DFT-PBEsol predicts that rhombohedral KYS₂ in R3̄m (under biaxial strain of -1% in the (112̄0) plane) (remark: without LO-TO splitting) has a top optical phonon of 273 cm⁻¹.

rVV10 predicts that beta-SeO2 in Pmc21 (-0.8% biaxial strain in the (001) plane) (remark: without LO-TO splitting) has a top optical phonon of 855 cm⁻¹.

PET-OMat-S (machine-learned potential) predicts that tetragonal RbNaIn₂Si₂ in P4mm (remark: without LO-TO splitting) has a top optical phonon of 238 cm⁻¹.

As measured, Cu2O (Pn-3m) has a highest zone-centre phonon of 605 cm⁻¹ (cuprite, single crystal, infrared reflectance with Kramers-Kronig transformation). DFT-PBEsol gives cubic Cu₂O in Pn3̄m (remark: without LO-TO splitting) a top optical phonon of 651 cm⁻¹.

r²SCAN+D3(BJ) gives rhombohedral CNH₆F in R3m (under biaxial strain of +1% in the (0001) plane) (remark: without LO-TO splitting) a top optical phonon of 3136 cm⁻¹.

Experimentally, ZnTe (zinc blende, F-43m) has a highest zone-centre phonon of 177 cm⁻¹ (single crystal, 300 K, off-resonance Raman). Stillinger-Weber (force field) gives hexagonal ZnTe in P6₃mc (remark: without LO-TO splitting) a top optical phonon of 280 cm⁻¹.

HISS gives tetragonal SbSO in I4/mmm (-2% uniaxial deformation along [110]) (remark: without LO-TO splitting) a top optical phonon of 568 cm⁻¹.

r²SCAN+rVV10 predicts that tetragonal WOI₄ in I4/m (remark: without LO-TO splitting) has a top optical phonon of 473 cm⁻¹.

MACE-MPA-0 (machine-learned potential) predicts that tetragonal HfTiRuN₃ in I4mm (remark: without LO-TO splitting) has a top optical phonon of 470 cm⁻¹.

hybrid DFT (HSE06) gives cubic TaRuCoZn in F4̄3m (remark: without LO-TO splitting) a top optical phonon of 256 cm⁻¹.

HSE06+D3 gives rhombohedral CaAgSCl in R3̄m (fixed CaAgSeCl cell) (remark: without LO-TO splitting) a top optical phonon of 291 cm⁻¹.

DFT (r2SCAN) gives VPtNi in P-6m2 (remark: without LO-TO splitting) a top optical phonon of 282 cm⁻¹.

MEAM (force field) gives orthorhombic MoPt₂ in Immm (-2% uniaxial deformation along [010]) (remark: without LO-TO splitting) a top optical phonon of 216 cm⁻¹.

DFT (LDA) gives orthorhombic Ge₃Si₂C₃ in Fmm2 (remark: without LO-TO splitting) a top optical phonon of 739 cm⁻¹.

optPBE-vdW predicts that vulcanite CuTe in Pmmn (remark: without LO-TO splitting) has a top optical phonon of 194 cm⁻¹.

HSE06+D3(BJ) predicts that monoclinic MgBiSbF₈ in Cm (remark: without LO-TO splitting) has a top optical phonon of 550 cm⁻¹.